Computed values

| Crystal | Space group | Case | Method | Remark | Result | measured |
|---|---|---|---|---|---|---|
| rhombohedral RuIrSi4 | R-3m, No. 166 | - | PBEsol | - | DOS within ~0.2 eV of EF 0.403 states/eV per atom | - |
| monoclinic ordered Sn0.25Si0.75O2 | C2/m, No. 12 | - | LDA | - | reciprocal of the direction-averaged inverse hole effective mass 1.299 m_e | - |
| ZrS2 | - | sheet | WC | without LO-TO splitting | highest optical phonon frequency at Γ 344 cm⁻¹ | - |
| CuAu-I ordered In0.5Ga0.5As | P-4m2, No. 115 | ε_biax = -0.75% in the (001) plane | PBE | - | V/N 26.4 Å3/atom | - |
| hexagonal ordered GaTe0.5Se0.5 | P-6m2, No. 187 | -1% strain applied along the [11-20] axis | PET-OMAD-S+D3(BJ) (machine-learned potential) | - | energy difference ΔE with respect to the unstrained lattice 0.607 meV per atom; applied uniaxial stress (σ > 0 for tension) -0.767 GPa | - |
| trigonal ordered Ga0.5Al0.5P | P3m1, No. 156 | uniaxial [1-100] strain of +2%, laterally clamped | GFN1-xTB (tight binding) | - | energy difference ΔE with respect to the unstrained lattice 3.300 meV per atom; applied uniaxial stress (σ > 0 for tension) 2.377 GPa | - |
| monoclinic SnSSe | C2/m, No. 12 | +1% strain applied along the [010] axis | LDA | - | energy difference ΔE with respect to the unstrained lattice 0.707 meV per atom; applied uniaxial stress (σ > 0 for tension) 0.990 GPa | - |
| orthorhombic La2Co3Cu3 | Pmmm, No. 47 | ε_biax = -2.4% in the (001) plane | PET-OMat-S (machine-learned potential) | - | V/N 15.6 Å3/atom | - |
| hexagonal ordered Ge0.5Si0.5O2 | P6_3mc, No. 186 | - | AM05 | doubtful: it includes the strain energy of another functional's geometry | formation energy -1.91 eV per atom | - |
| orthorhombic InBPSb | Pmm2, No. 25 | - | AM05 | doubtful: it includes the strain energy of another functional's geometry | formation energy 0.19 eV per atom | - |
| Mo4AlS8 | F-43m | at 4.5 GPa | r2SCAN | - | DOS within ~0.4 eV of EF 0.431 states/eV per atom; spin polarization near EF -27.92 %; highest spin magnetic moment among all atomic sites 0.222 μ_B | - |
| Cu3Au-type MnPd3 | - | - | PW91 | - | DOS within ~0.2 eV of EF 0.918 states/eV per atom; average vF 3.542 10⁵ m/s; spin polarization near EF -17.12 %; highest spin magnetic moment among all atomic sites 3.975 μ_B | MnPd3 (tetragonal, I4/mmm): ordered moment = 4.1 μB (for Mn, 77 K) |
| cubic ordered Ga0.25Al0.75N | P-43m, No. 215 | - | PBE | - | theoretical bandgap energy 3.31 eV | Ga0.25Al0.75N (alloy, wurtzite, P63mc): band gap = 5.25 eV (film, 300 K, deep-UV photoluminescence) |
| cubic MgCu2 | Fd-3m, No. 227 | P = 10 GPa | PBE | - | V/N 13.3 Å3/atom | MgCu2 (Fd-3m) at ambient pressure: volume = 14.42 Å³/atom (diffraction) |
| tetragonal BaAl2TiO6 | P4/mmm, No. 123 | in the unit cell of BaAl2HfO6 | PBEsol | - | theoretical bandgap energy 0.42 eV | - |
| orthorhombic CsCdClI2 | Pmmm, No. 47 | - | PBE | - | longest center-to-vertex distance in the Cs coordination polyhedron 4.487 Å | - |
| cubic MnGa4 | Im-3m, No. 229 | - | r2SCAN | doubtful | DOS within ~0.4 eV of EF 0.234 states/eV per atom | - |
| monoclinic ordered Hf0.5Ti0.5I4 | P2, No. 3 | +0.5% strain applied along the [100] axis | PBE | - | reciprocal of the direction-averaged inverse hole effective mass 0.640 m_e | - |
| tetragonal RbAgF3 | I4/mcm, No. 140 | in the unit cell of CsAgF3 | PBE | - | theoretical bandgap energy 0.00 eV | - |
| trigonal Mg2ZnO3 | P-3m1, No. 164 | - | revPBE+D3(BJ) | - | conduction-band effective mass 0.31 m_e | - |
| orthorhombic SiO2 | Imma, No. 74 | ε_biax = +1.6% in the (100) plane | CHGNet 0.3.0 (machine-learned potential) | without LO-TO splitting | highest optical phonon frequency at Γ 1161 cm⁻¹ | unstrained SiO2 (rutile (stishovite), P42/mnm): highest zone-centre phonon = 967 cm⁻¹ (Raman scattering) |
| rhombohedral ordered CdS0.5Te0.5 | R3m, No. 160 | - | PBEsol | - | bulk modulus K 49 GPa | - |
| wurtzite GaAs | - | - | PBEsol | - | reciprocal of the direction-averaged inverse hole effective mass 0.080 m_e; G_Hill 42.78 GPa; E_Hill 106.5 GPa; elastic stiffness c11 132.9 GPa; elastic stiffness c12 45.25 GPa | GaAs (F-43m): shear modulus = 46.6 GPa, Young's modulus = 117 GPa; GaAs (phase not stated): hole mass = 0.082 m_e (4 K) |
| monoclinic ordered Sc0.5In0.5N | C2/m, No. 12 | - | LDA | doubtful | reciprocal of the direction-averaged inverse hole effective mass 0.593 m_e | - |